Simulation summary

Compound, Space group, System, Functional, Remark, Result, lab value
tetragonal BFe₂, -, -, r²SCAN, -, site moments (Fe) 2.45 μB; site moments (B) -0.18 μB, "ordered moment = 1.9 μB (tetragonal CuAl2-type, for Fe)"
Bi2Ga2Al2O9, Pbam, "(010) surface, ending in Bi (out of BiGa) over 2 O, Ga (out of BiGa) and O, from the bulk band edges", r²SCAN, -, ionization energy 6.16 eV, -
Zn3Al5, P4/mmm, "(001) surface, ending in half a plane of Zn over Zn and Al", r²SCAN, -, surface energy 1.03 J/m2, -
orthorhombic O₃SrZr, "Pnma, No. 62", praseodymium substituting for strontium, r²SCAN with HSE06 band edges, further charges may be stable; 4f levels left out, transition level above valence band (+1/0) 5.30 eV; transition level below conduction band (+1/0) 0.01 eV, -